First-principles data

crystal & symmetry & case & functional & V/N [Å^3/atom] & observed \\
\hline
tetragonal BaPbZr$_{2}$O$_{6}$ & P4/mmm, No. 123 & - & SevenNet-0+D3(BJ) (machine-learned potential) & 14.9 & - \\
cubic Ru$_{3}$Rh & Pm$\bar{3}$m, No. 221 & - & PET-MAD-S 1.6 (machine-learned potential) & 13.6 & - \\
tetragonal Ba$_{3}$Sn$_{2}$TiO$_{9}$ & P4/mmm, No. 123 & - & r²SCAN & 13.7 & - \\
monoclinic Ru$_{2}$Co$_{2}$NiSi$_{10}$ & Cm, No. 8 & (001) plane strained biaxially by +1% & MACE-MPA-0 (machine-learned potential) & 13.9 & - \\
cubic PbTi$_{2}$SnO$_{6}$ & Fm$\bar{3}$m, No. 225 & - & PBE+U & 12.7 & - \\
tetragonal LaYAl$_{2}$O$_{6}$ & I$\bar{4}$2m, No. 121 & - & GGA-PBE & 10.8 & - \\
monoclinic Hf$_{3}$ZrN$_{4}$ & C2/m, No. 12 & uniaxially strained by +3% along [010] & GGA-PBEsol & 11.6 & - \\
monoclinic Ga$_{5}$Al$_{3}$N$_{8}$ & Cm, No. 8 & uniaxially strained by -1.5% along [001] & SevenNet-l3i5 (machine-learned potential) & 11.2 & - \\
orthorhombic CoNi$_{2}$CuAl$_{4}$ & Pmmm, No. 47 & - & GGA-PBEsol & 11.9 & - \\
LuOCl & P4/nmm & - & GGA-PBEsol & 15.6 & - \\
TaNbN2 & C2/m & +1.5% biaxial strain in the (001) plane & GGA-PBEsol & 10.6 & - \\
cubic niobium-germanium (Nb$_{3}$Ge) & Pm$\bar{3}$m, No. 221 & - & PET-OMAD-S (machine-learned potential) & 16.7 & Nb3Ge (Pm-3n): volume = 17.25 Å³/atom (diffraction) \\
In3GaTe2Se2 & Cm & -1.5% uniaxial strain along [100] & LDA & 30.1 & - \\
trigonal Cu$_{5}$Zn & P$\bar{3}$m1, No. 164 & - & MACE-MPA-0 (machine-learned potential) & 12.4 & - \\
hexagonal FeNbS$_{4}$ & P$\bar{6}$m2, No. 187 & (0001) plane strained biaxially by +3% & rev-vdW-DF2 & 18.4 & - \\
hexagonal SnSiC$_{2}$ & P6$_{3}$mc, No. 186 & uniaxially strained by -0.75% along [11$\bar{2}$0] & GGA-PBEsol & 13.0 & - \\
trigonal TaMoSe$_{2}$Te$_{2}$ & P3m1, No. 156 & - & LDA & 22.4 & - \\
orthorhombic La$_{2}$LuAl$_{3}$O$_{9}$ & Cmmm, No. 65 & under 3 GPa pressure & r²SCAN & 10.3 & - \\
monoclinic In$_{3}$AlO$_{6}$ & Cm, No. 8 & under 4 GPa pressure & PET-OMat-S (machine-learned potential) & 12.8 & - \\
NbTi2W3N6 & P3m1 & - & MACE-MPA-0 (machine-learned potential) & 10.1 & - \\
CdMgV4O8 & F-43m & - & LDA & 10.2 & - \\
trigonal BaSrCaMgSi$_{2}$O$_{8}$ & P3m1, No. 156 & - & PET-OMAD-S (machine-learned potential) & 12.7 & - \\
Zn5Se4Te & I-4m2 & - & PBE+D3(BJ) & 24.0 & - \\
orthorhombic SrZn$_{2}$ & Cmmm, No. 65 & - & PET-OMat-S (machine-learned potential) & 25.8 & SrZn2 (Imma): volume = 24.28 Å³/atom (diffraction) \\
AlBNP & P-6m2 & - & r2SCAN+D3(BJ)+SOC & 14.8 & - \\
tetragonal C$_{3}$Si & P$\bar{4}$m2, No. 115 & (001) plane strained biaxially by -2% & rSCAN & 7.7 & - \\
cubic Na$_{2}$LiAlH$_{6}$ & Fm$\bar{3}$m, No. 225 & uniaxially strained by +2% along [110] & GGA-PBEsol & 9.8 & - \\
triclinic Cd$_{3}$Br$_{4}$Cl$_{2}$ & P$\bar{1}$, No. 2 & - & r2SCAN+D3(BJ) & 27.7 & - \\
cubic titanium dioxide (TiO$_{2}$) & Fd$\bar{3}$m, No. 227 & (001) plane strained biaxially by +2.4% & LAK & 25.1 & unstrained TiO2 (P42/mnm): volume = 10.41 Å³/atom (diffraction) \\
rhombohedral Li$_{2}$TaNbO$_{6}$ & R3, No. 146 & - & LDA & 10.3 & - \\
rhombohedral Sn$_{5}$C$_{4}$Ge & R3m, No. 160 & under 20 GPa pressure & MACE-MPA-0 (machine-learned potential) & 16.1 & - \\
epsilon-NbN & P63/mmc & started as P63/mmc & GGA-PBE & 10.9 & NbN (Fm-3m): volume = 10.50 Å³/atom (diffraction) \\